Simulation summary

ZrSe<sub>2</sub> in No. 164, at 3 gigapascals by DFT (LDA) → G<sub>H</sub> 36.71 GPa, Hill Young's modulus E<sub>H</sub> 90.98 GPa, C<sub>11</sub> 132.4 GPa, C<sub>12</sub> 31.32 GPa, C<sub>13</sub> 25.90 GPa, C<sub>33</sub> 98.35 GPa
TiNb<sub>2</sub>N<sub>3</sub> in No. 164 by PET-OMat-S (machine-learned potential) → G<sub>H</sub> 102.5 GPa, Hill Young's modulus E<sub>H</sub> 272.9 GPa, C<sub>11</sub> 402.6 GPa, C<sub>12</sub> 164.8 GPa, C<sub>13</sub> 235.1 GPa, C<sub>33</sub> 352.7 GPa
CdSe in No. 225 by MACE-MPA-0 (machine-learned potential) → G<sub>H</sub> 26.28 GPa, Hill Young's modulus E<sub>H</sub> 68.32 GPa, energy relative to wurtzite 151.2 meV atom⁻¹ [experimental value: CdSe (P63mc): shear modulus = 15.3 GPa, Young's modulus = 42.17 GPa (polycrystal, 295 K, from pulse-echo speeds of sound)]
La<sub>3</sub>ScO<sub>6</sub> in No. 8 by MACE-MPA-0 (machine-learned potential) → G<sub>H</sub> 40.88 GPa, Hill Young's modulus E<sub>H</sub> 108.9 GPa, ν (Hill average) 0.332, aggregate compressional wave velocity V<sub>P</sub> 5.437 km/s, S-wave velocity of the polycrystalline material 2.727 km/s, θ<sub>D</sub> from elastic constants 355.2 K